Calculated properties

We ran GAM on CuScS2 (I-42d, #122) and found that its mean electronic relative permittivity is 7.437 and its long-wavelength refractive index (mean over directions) is 2.727. When BaSrZnF6 (Imm2) is calculated with GAM (remark: doubtful: it includes the strain energy of another functional's geometry), the energy of formation is -3.28 eV per atom. When CaF2 (Fm-3m) is measured, the volume is 13.59 Å³/atom (298 K, diffraction). When cubic CaF2 is calculated with PBEsol, the volume is 13.3 Å³ per atom. When Na6OTe2 (P-3m1, #164) is calculated with DD-RSH-CAM, the computed band gap is 2.95 eV. We ran PBEsol on Li3PSe4 (Pmn21, #31) and found that its static permittivity is 7.5. We ran AM05 on LuScTi2O7 (C2) (remark: doubtful) and found that its mean electron mass is 3.52 electron masses. When SrSnN2 (I-42d, #122) is calculated with PBEsol+D3(BJ)-ATM, the mean electron mass is 0.23 electron masses. When Sr3Ga2SnSi (Imm2, #44) (+0.75% shear deformation between [001] and [100]) is calculated with PET-OMAD-S (machine-learned potential) (remark: without LO-TO splitting), the top optical phonon is 277 cm⁻¹. We ran B1WC on Na2PbGeSe4 (Cm, #8) and found that its computed band gap is 2.28 eV. We ran PBEsol on YZnGa (P63mc) (at 8 GPa) and found that its computed band gap is 0.00 eV. We ran HSE06 on Au3Al (P4/mmm, #123) (remark: without LO-TO splitting) and found that its top optical phonon is 163 cm⁻¹. Experiment gives Zr2Al3 (Fdd2) a formation enthalpy of -298 kJ/mol (orthorhombic Al3Zr2 type (oF40), 298 K, solution calorimetry in liquid Al). We ran PBEsol on Zr2Al3 (Fdd2, #43) and found that its energy of formation is -0.53 eV per atom. We ran MS2 on CaAuZn2Ge (I4mm, #107) and found that its density of states within about 0.2 eV of the Fermi level is 0.331 states/eV per atom. We ran HSE06 on GeSi5C2 (P3m1, #156) and found that its volume is 15.0 Å³ per atom. We ran HSE06 on Ti3MoSi2 (Fmm2, #42) (+2% [010] uniaxial strain) and found that its volume is 15.0 Å³ per atom. When HfTi4S4Se6 (P3m1) (-2.4% uniaxial strain along [1-100]) is calculated with HSE06+D3(BJ), the volume is 19.6 Å³ per atom. When Sc2Si3 (Fdd2, #43) is calculated with PBEsol, the density of states within about 0.2 eV of the Fermi level is 0.358 states/eV per atom. Measurements on ZrO2 (P21/c) find a volume of 11.88 Å³/atom (diffraction). We ran r2SCAN on ZrO2 (C2/m, #12) and found that its volume is 14.9 Å³ per atom. We ran HSE06 on Fr2KIBr2 (C2/m, #12) (remark: doubtful: it includes the strain energy of another functional's geometry) and found that its energy of mixing from Fr2KI3 and Fr2KBr3 in the P-3m1 structure is 5.809 meV/atom. When Co5In3 (Im-3m, #229) is calculated with MACE-MPA-0 (machine-learned potential), the volume is 14.3 Å³ per atom. When LaSbO4 (I41/a, #88) is calculated with PBEsol, the energy of formation is -2.36 eV per atom. We ran PBEsol on NaHBrI (Pm, #6) and found that its energy of formation is -0.87 eV per atom. When InAs0.8P0.2 (alloy, F-43m) is measured, the thermal conductivity is 0.15 W/(cm K), or 15 W/(m K) (polycrystal, 300 K, melt-grown). When In5PAs4 (R3m, #160) is calculated with PET-OMAD-S+D3(BJ) (machine-learned potential), the lowest optical phonon at the zone centre (negative if imaginary) is 30.04 cm⁻¹, the mean lattice thermal conductivity at 300 K is 17.64 W/(m K), the lattice thermal conductivity across the c axis at 300 K is 18.41 W/(m K) and the mean lattice thermal conductivity at 300 K with a single isotope of each element is 17.68 W/(m K). When Li6AsO5I (F-43m, #216) is calculated with vdW-DF2, the Poisson's ratio (Hill average) is 0.237, the longitudinal speed of sound in a polycrystal is 5.520 km/s, the transverse speed of sound in a polycrystal is 3.240 km/s and the elastic Debye temperature is 457.7 K. When CsCl-type RuAl ((110)-plane biaxial strain: +1.5%) is calculated with r2SCAN (remark: without LO-TO splitting), the top optical phonon is 327 cm⁻¹. We ran PBEsol on Mg2PbGePAs3 (P1, #1) (in the unit cell of Mg2SnPbPAs3) (remark: without LO-TO splitting) and found that its top optical phonon is 324 cm⁻¹. When Zr4Co4ZnAg (C2/m, #12) is calculated with AM05, the density of states within about 0.4 eV of the Fermi level is 0.945 states/eV per atom. We ran vdW-DF-cx on Hg5SeTe4 (Imm2, #44) and found that its volume is 33.8 Å³ per atom. We ran r2SCAN on Sc2In2BN5 (R3m, #160) and found that its hole mass (harmonic mean over directions) is 0.808 m_e. We ran PET-OMat-S+D3(BJ) (machine-learned potential) on TiRuTe (F-43m, #216) and found that its volume is 18.5 Å³ per atom. We ran AM05 on PdNi2InSb (P3m1, #156) (at 10 GPa) and found that its density of states within about 0.2 eV of the Fermi level is 0.482 states/eV per atom. In the lab, unstrained GaN (P63mc) shows a volume of 11.52 Å³/atom (diffraction). When zinc-blende GaN (F-43m) (+0.75% uniaxial strain along [111]) is calculated with PBEsol, the volume is 11.4 Å³ per atom.